First-principles data

CdAl4As4S [No. 8], (010)-oriented surface by r2SCAN → ionisation energy 5.51 eV
MgAl2Ge2 [No. 164] by Meep, on r2SCAN → dense L/S contrast of the mask 91.6 %, reticle-induced offset in best focus between two pitches 16.6 nm
NpBi3 [No. 221] by r2SCAN → middle principal plasma frequency normalised by the highest 0.99, solar absorptance of a flat surface 33 %, light transmittance τv of a layer of thickness 10 nm under daylight illumination 15 %, plasmonic figure of merit −ε′/ε″ at 633 nm 0.34, spectral reflectance at 633 nm 68 %, reflectance difference between polarizations at 633 nm 3 points
ordered In0.5Al0.5Sb [No. 115] by r2SCAN+rVV10 → lattice thermal conductivity along the a axis at room temperature from the Boltzmann transport equation with r2SCAN 17.39 W/m·K, phonon thermal conductivity along b at room temperature from r²SCAN Boltzmann transport calculations 17.39 W/m·K, c-axis lattice thermal conductivity at room temperature from the Boltzmann transport equation with r2SCAN 13.75 W/m·K, mean free path above which phonons carry half of the heat at room temperature (Boltzmann transport, r²SCAN) 233.4 nm, isotopically pure average lattice thermal conductivity at room temperature (r2SCAN, BTE) 16.30 W/m·K, four-phonon contribution to the total scattering rate of heat-carrying phonons at room temperature (BTE, r2SCAN) 17.6 %
ScZr2Bi [Cmcm] by anisotropic Eliashberg theory in r2SCAN → anisotropic Migdal–Eliashberg critical temperature Tc calculated with r²SCAN 1.3 K
ZrNb2C3 [No. 164] by r2SCAN → room-temperature resistivity 27.7 μΩ-cm
Sc4RhIn [No. 216], wavelength: 633, thickness: 10 by PBEsol, from the optical spectrum → free-carrier plasma energy 1.08 eV
Ni2Mn3O8 [No. 12] by r2SCAN+U (remark: without scattering by spins) → κph,a (300 K, r2SCAN+U BTE) 17.43 W/m·K, lattice thermal conductivity along the b axis at room temperature (BTE, r2SCAN+U) 32.39 W/m·K, c-axis lattice thermal conductivity at room temperature from the Boltzmann transport equation with r2SCAN+U 32.86 W/m·K, lattice thermal conductivity along the most conductive direction at room temperature (BTE, r2SCAN+U) 33.86 W/m·K, r2SCAN+U BTE mean phonon thermal conductivity at room temperature neglecting phonon-isotope scattering 28.21 W/m·K
RbNaTa2O6 [P4/mmm] by a thermal average over PBEsol's bands (fitted to HSE06's, with spin-orbit coupling) → hole conductivity effective mass (HSE06 bands) 2.046 mₑ
CuAlTe2 [I-42d], temperature: 600, bands: hse06, doping: 19 by Boltzmann transport at a constant relaxation time (r2SCAN's bands fitted to HSE06's, with spin-orbit coupling) → S (ne = 10¹⁹ cm⁻³, T = 600 K, constant τ) -460 μV K⁻¹, conductivity effective mass m*c for 10¹⁹ cm⁻³ n-type doping at 600 K 0.47 mₑ, Fermi surface complexity factor at an electron concentration of 10¹⁹ cm⁻³ and 600 K 7.6, power factor S²σ at optimal electron doping at 600 K for a relaxation time of 10 fs 76.3 μW/(cm K²), doping-optimised n-type power factor along the most favourable axis at 600 K for a 10 fs scattering time 82.8 μW/(cm K²), best-to-worst-axis S²σ ratio at 600 K, at the electron concentration that maximises the best-axis S²σ 1.3
TiTaN [No. 129] by r2SCAN → middle principal plasma frequency normalised by the highest 1, solar absorptance of a flat surface 39 %, light transmittance τv of a layer of thickness 200 nm under daylight illumination 0.00 %, plasmonic figure of merit −ε′/ε″ at 555 nm 0.40, spectral reflectance at 555 nm 57 %, reflectance difference between polarizations at 555 nm 5 points
LiSrSb [No. 62] by r2SCAN → volume 27.6 Å³ per atom [expt.: volume = 27.29 Å³/atom (diffraction)]
SnTa2Se4 [No. 44] by r2SCAN+rVV10 → current spin polarisation (positive for majority spin) 0.00 %, vF (rms) 3.25 10⁵ m/s, smallest principal value of the plasma frequency tensor 1.11 eV, resistivity–MFP product 40.2 10⁻¹⁶ Ω m², ρλ figure of merit along the optimum axis 22.3 10⁻¹⁶ Ω m², resistivity times electron mean free path along the axis where the product is largest 111.2 10⁻¹⁶ Ω m²
L10 NiCu by r2SCAN → fully quasi-harmonic mean linear thermal expansivity at room temperature computed with r2SCAN 14.0 ×10⁻⁶ K⁻¹, percentage of the positive CTE contribution offset by negative-Grüneisen modes at room temperature (r2SCAN) 0.00 %, CTE-mismatch stress per kelvin on a Si substrate (r2SCAN CTE) 2.96 MPa/K
TaFeGe [No. 62], (112)-oriented surface by r2SCAN → surface energy 1.89 J/m²
Ca3SnSe4 [No. 166] by r2SCAN → modulus of elasticity in shear 33 GPa, Young's modulus 83 GPa